Within DFT-r2SCAN, YAuCuSi2 [I-4m2] is found to have a resistivity from phonons at 300 K (in the basal plane) of 12.33 μΩ cm, a resistivity from phonons at 300 K (along c) of 13.57 μΩ cm, an electron-phonon coupling constant λ of 0.230 and an electrons' mean free path at 300 K of 16.14 nm.
Within DFT-HSE06, Cd1 Pb4 Te5 [I4/mmm] is found to have a formation energy of -0.4 eV per atom.
Mo1 Nb1 S2 Se2 [P-6m2] was studied in r2SCAN+D3(BJ) (remark: without LO-TO splitting), where its highest zone-center phonon frequency equals 401 cm⁻¹.
Fe1 Lu1 O1 Y2 [P4/mmm] (P = 15 GPa) was studied in DFT-PBEsol, where its volume equals 17 Å³ per atom.
Within DFT-r2SCAN, Hf1 La2 Mg1 O6 [C2/m] (remark: without LO-TO splitting) is found to have a highest zone-center phonon frequency of 715 cm⁻¹.
Within DFT-PBEsol, Sc2SbTe [P4/mmm] is found to have a lowest optical phonon at the zone centre (negative if imaginary) of 47.72 cm⁻¹, a resistivity from phonons at 300 K (in the basal plane) of 26.63 μΩ cm, a resistivity from phonons at 300 K (along c) of 22.79 μΩ cm, an electron-phonon coupling constant λ of 0.308 and an electrons' mean free path at 300 K of 6.908 nm.
Ag1 Al1 O4 Si1 [I-4] was studied in DFT-r2SCAN, where its formation energy equals -2.5 eV per atom.
C1 K3 N4 Na1 Si1 [Cm] was studied in PET-OMat-S (machine-learned potential), where its formation energy equals -0.3 eV per atom.
Within DFT-PBEsol, Ir1 Ni1 Rh1 W1 [I-4m2] is found to have a volume of 13 Å³ per atom.
Within r2SCAN+D3(BJ), carbon ditelluride [R-3c] is found to have a density of 4.269 g/cm³, a mean distance to the nearest neighbour of 1.904 Å, a lattice constant a of 13.09 Å, a lattice constant c of 16.81 Å and a mean distance from the Te site to its first shell of neighbours of 1.904 Å.
Ir1 Ni1 V6 [Pm-3] was studied in SCAN, where its volume equals 13 Å³ per atom.
iron chromium sulfide [C2/m] was studied in DFT-PBEsol (remark: without LO-TO splitting), where its highest zone-center phonon frequency equals 450 cm⁻¹. In the lab, FeCr2S4 (cubic spinel, Fd-3m) shows a highest zone-centre phonon of 380 cm⁻¹ (single crystal, FIR reflectivity).
Ga1 Mn2 Ti1 [Fm-3m] (+2.4% equibiaxial strain in (001), other strain components zero) was studied in DFT-r2SCAN (remark: doubtful), where its net magnetic moment equals 1.3 μB per atom.
Ag1 Ba2 Cu1 [R3m] was studied in DFT (LDA) (remark: doubtful: it includes the strain energy of another functional's geometry), where its formation energy equals -0.1 eV per atom.
Within r2SCAN+D4, β-InSe [P63/mmc] (-0.5% uniaxial strain along [11-20]) is found to have a calculated band gap of 0.9 eV. As measured, unstrained InSe (P63/mmc) has a band gap of 1.28 eV.
Within DFT-r2SCAN, Ga2 La1 Pd1 Zn1 [F222] is found to have a lattice constant a of 6.172 Å, a lattice constant b of 6.213 Å, a lattice constant c of 10.23 Å, a density of 7.624 g/cm³, a mean distance to the nearest neighbour of 2.692 Å and a mean distance from Zn to its 4 nearest neighbours of 2.545 Å.